Computed values

[GGA-PBEsol] Os4Li3Si3 (space group C2/m): theoretical band-gap energy = 0.00 eV
[RPBE] CdHgTe2 (space group P-6m2), at 2 GPa: Fermi velocity averaged over the Fermi surface = 3.483 10⁵ m/s
[DFT-LDA] Ga4SSe3 (space group P3m1, trigonal): formation energy = -0.63 eV/atom
[GGA-PBEsol] C2Co3Li2Ni3 (space group P-4m2, tetragonal), on the lattice of Mg2Co3Ni3C2: electronic DOS in a window of about ±0.2 eV centered on the Fermi energy = 0.786 states/eV per atom, spin polarization near EF = -58.13 %, highest spin magnetic moment among all atomic sites = 0.482 μB
[r²SCAN] Be3Cd3S5Se (space group P3m1, trigonal), +2% uniaxial strain along [0001]: V/N = 20.3 Å^3/atom
[optB88-vdW] Zn2AsBr (space group R3m) (remark: doubtful): Voigt–Reuss–Hill shear modulus = 9.58 GPa, aggregate Young's modulus Y (VRH) = 26.45 GPa, c11 = 66.51 GPa, c12 = 52.11 GPa, c13 = 15.79 GPa, c33 = 50.15 GPa
[GW (G₀W₀@PBE)] zinc-blende GaP (space group F-43m): theoretical minimum vertical band gap = 2.668 eV; vs measured: smallest direct gap = 2.78 eV (298 K, at zone centre)
[GGA-PBEsol] InNa5S4 (space group P2_1/m, monoclinic), +0.75% biaxial strain in the (010) plane: V/N = 23.1 Å^3/atom
[MACE-MPA-0 (machine-learned potential)] Ca2HfO6Zr (space group P4/mmm, tetragonal): V/N = 14.1 Å^3/atom
[r²SCAN] AlInPt (space group F-43m, cubic): V/N = 19.7 Å^3/atom
[GLLB-SC] As2BaO8Pb2 (space group P1, triclinic), +2% biaxial strain in the (010) plane, other dimensions held: electron effective mass = 0.60 m0
[PET-MAD-S 1.6 (machine-learned potential)] Al2NP (space group R3m, rhombohedral), -1% uniaxial strain along [1-100]: lowest ω_opt(Γ) (< 0 if imaginary) = 167.6 1/cm
[PET-MAD-S 1.6 (machine-learned potential)] C2SiTa (space group P3m1, trigonal): Voigt–Reuss–Hill shear modulus = 95.12 GPa, aggregate Young's modulus Y (VRH) = 248.0 GPa, c11 = 359.1 GPa, c12 = 92.68 GPa, c13 = 161.0 GPa, c33 = 357.4 GPa
[PET-OMAD-S (machine-learned potential)] Ni2Sc2Sn (space group P4/mbm, tetragonal), -1.5% uniaxial strain along [001]: energy difference ΔE with respect to the unstrained lattice = 0.848 meV atom⁻¹, applied uniaxial stress (σ > 0 for tension) = -1.115 GPa
[r²SCAN] Li2MoO6Ti (space group Pmm2, orthorhombic) (remark: doubtful: it includes the strain energy of another functional's geometry): formation energy = -2.49 eV/atom
[DFT-LDA] AlIn3NSb3 (space group R3m, rhombohedral) (remark: doubtful: the cell is unstable against strain in DFT): c11 = 86.46 GPa, c12 = 51.70 GPa, c13 = 37.01 GPa, c33 = 101.8 GPa, c44 = -12.13 GPa
[GGA-PBEsol] Al4AsP2Sb (space group Pmm2, orthorhombic) (remark: without LO-TO splitting): highest Γ-point phonon frequency = 400 1/cm
[GGA-PBE] CuOSSb (space group R3m, rhombohedral): low-frequency dielectric constant = 22.3
[PBE+U] Cs2RbMnF5 (space group P4/mbm): highest spin magnetic moment among all atomic sites = 4.610 μB
[GGA-PBE] FeSi (space group Fm-3m, cubic) (remark: not the ground state): magnetic moment = 0.67 Bohr magnetons per atom; vs measured: FeSi (phase not stated): saturation moment per atom = 0.1 μB (5 K, disordered alloy, per Fe atom, magnetisation measurements)
[GGA-PBE] C5HfW4 (space group P-6m2, hexagonal): V/N = 10.8 Å^3/atom
[GGA-PBEsol] Al2CoNi2Ti (space group Amm2, orthorhombic): electronic DOS in a window of about ±0.2 eV centered on the Fermi energy = 0.625 states/eV per atom
[DFT-LDA] Cl6NaPb2Rb (space group P4/mmm, tetragonal), at 3 GPa: volume change = -8.642 %
[GGA-PBEsol] half-Heusler AsCoTi: electron effective mass = 2.75 m0
[HSE06@PBE] AlGa2InO6 (space group R3, rhombohedral), -3% uniaxial strain along [1-100]: theoretical minimum vertical band gap = 4.168 eV
[HSE06@PBE] SeTe3W2 (space group P3m1, trigonal): theoretical band-gap energy = 1.16 eV
[PBE+D3(BJ)] SSeW (space group P-6m2, hexagonal) (remark: without LO-TO splitting): highest Γ-point phonon frequency = 427 1/cm; vs measured: SSeW (Janus 2H-type monolayer, P3m1): highest zone-centre phonon = 420 cm⁻¹ (monolayer, 298 K, Raman)
[GGA-PBEsol] GaAl2N3 (space group P3m1), P3m1 order with 33% unlike pairs: total energy minus that of the P3m1 configuration in which 17% of pairs are unlike = 1.017 meV atom⁻¹
[RPBE] NiO, sheet, +2.4% uniaxial strain in its plane, at right angles to a shortest lattice vector, other dimensions held: magnetic moment = 0.65 Bohr magnetons per atom
[GGA-PBEsol] Al2Ga3Sb5 (space group R3m, rhombohedral) (remark: doubtful: the gap is so narrow that the bands may be inverted): electron effective mass = 0.02 m0
[MACE-MPA-0 (machine-learned potential)] Cd2SeTe (space group P3m1, trigonal): bulk modulus B0 = 36 GPa
[DFT-LDA] CdHgAsI (space group R3m), -2% biaxial strain in the (0001) plane: out-of-plane strain normal to (0001) = 1.357 %